First-principles data

crystal  space group  system  theory  remark  result  lab value
monoclinic ordered Mg₀.₅Cd₀.₂₅Zn₀.₂₅O  No. 8  -  BLYP+D3  -  volume 13.6 Å³/atom  -
monoclinic K₃YLu₂Te₆  No. 12  -  r2SCAN-L  -  formation energy -1.55 eV/atom  -
Nb4Co4Ga2BiSb  I-4  -  HSE06 hybrid DFT  -  density 9.117 g/cm³; mean distance to the nearest neighbour 2.457 Å; lattice constant a 5.817 Å; lattice constant c 11.60 Å; mean distance from Sb to its 4 nearest neighbours 2.512 Å; mean distance from Bi to its 4 nearest neighbours 2.562 Å  -
monoclinic ScInSe₂O₆F₂  No. 6  -  r2SCAN+D3(BJ)-ATM  -  mean electronic relative permittivity 3.157; long-wavelength refractive index (mean over directions) 1.777  -
CsRbGeBr4  I4mm  -  GW (G₀W₀@r2SCAN)  -  computed band gap 2.27 eV  -
tetragonal In₂GaP₂Sb  No. 119  1 GPa  r2SCAN meta-GGA  -  lattice constant a 4.190 Å; lattice constant c 17.89 Å; density 5.107 g/cm³; mean distance to the nearest neighbour 2.525 Å; shortest distance from Sb to its first shell of neighbours 2.747 Å; longest distance from Sb to its first shell of neighbours 2.747 Å  -
wurtzite InP  -  (101̄0) in-plane biaxial strain of -3%  r2SCAN meta-GGA  -  lattice constant c 6.638 Å; density 4.885 g/cm³; mean distance to the nearest neighbour 2.519 Å; shortest distance from In to its first shell of neighbours 2.519 Å; longest distance from In to its first shell of neighbours 2.543 Å; strain normal to the (10-10) plane 2.309 %  InP (P63mc): a = 4.142, c = 6.801 Å (nanostructure, X-ray diffraction); unstrained InP (cubic -43m, F-43m): density 4787 kg/m³, or 4.787 g/cm³
rhombohedral BaTiO₃  -  -  DD-r2SCANH  -  computed band gap 4.13 eV  BaTiO3 (perovskite): band gap 3.2 eV (approximate, undoped)
VNi6In  P4/mmm  -  DFT-LDA  -  computed band gap 0.00 eV  -
trigonal BaSnWO₆  No. 149  -  GGA-PBEsol  without LO-TO splitting  highest zone-center phonon frequency 763 cm-1  -
orthorhombic Sn₂SiGe₃  No. 44  -  r2SCAN meta-GGA  -  formation energy 0.10 eV/atom  -
Ir7Cu  Fm-3m  -  PET-OMat-S (machine-learned potential)  -  longitudinal speed of sound in a polycrystal 4.951 km/s; transverse speed of sound in a polycrystal 2.726 km/s; elastic Debye temperature 372.8 K  -
triclinic C₂BrNO  No. 2  3 GPa  DD-PBE0  -  computed band gap 5.43 eV  -
trigonal HfPt₃S₈  No. 164  -  DFT-LDA  doubtful: it relaxed to a cell whose proportions differ from the given one's by over 8%  formation energy -0.83 eV/atom  -
orthorhombic PdTeSe  No. 31  -  GGA-PBEsol  -  formation energy -0.30 eV/atom  -
SrMgO2  P4/nmm  -  MACE-MPA-0+D3(BJ) (machine-learned potential)  -  volume 13.8 Å³/atom  -
Ga4As2BiP  I-4  -  r2SCAN meta-GGA  -  hole mass (harmonic mean over directions) 0.065 m_e; highest zone-centre vibration of the computed cell 329.3 cm⁻¹; energy of mixing from Ga2AsBi and Ga2AsP in the I-42d structure 37.84 meV/atom  -
orthorhombic ordered NbAs₀.₁₂₅P₀.₈₇₅  No. 35  (010) in-plane biaxial strain of +1.6%  HSE12s  -  computed band gap 0.00 eV  -
monoclinic ordered FeAl₁.₅Ga₀.₅  No. 5  -  CHGNet 0.3.0 (machine-learned potential)  -  volume 13.0 Å³/atom  -
monoclinic Rb₂YScSe₃S  No. 6  -  r2SCAN meta-GGA  -  hole mass (harmonic mean over directions) 0.483 m_e; highest zone-centre vibration of the computed cell 265.5 cm⁻¹; energy of mixing from Rb2YScSe4 and Rb2YScS4 in the P2/m structure 1.455 meV/atom  -
tetragonal ZrCdAg₂  No. 119  -  r2SCAN-L  -  density of states within about 0.2 eV of the Fermi level 0.440 states/eV per atom; mean Fermi velocity 4.636 10⁵ m/s  -
SrAuZn2Sn  I4mm  -  LAK  doubtful: it includes the strain energy of another functional's geometry  formation energy -0.41 eV/atom  -
tetragonal WRuAl₂  No. 139  using the WRuNi₂ cell parameters  PBEsol+DMFT  -  computed band gap 0.00 eV  -
Nb5W3  R32  -  HSE06 hybrid DFT  -  density of states within about 0.4 eV of the Fermi level 0.759 states/eV per atom; highest zone-centre vibration of the computed cell 247.8 cm⁻¹; energy of mixing from W and Nb in the Pm-3n structure 48.53 meV/atom  -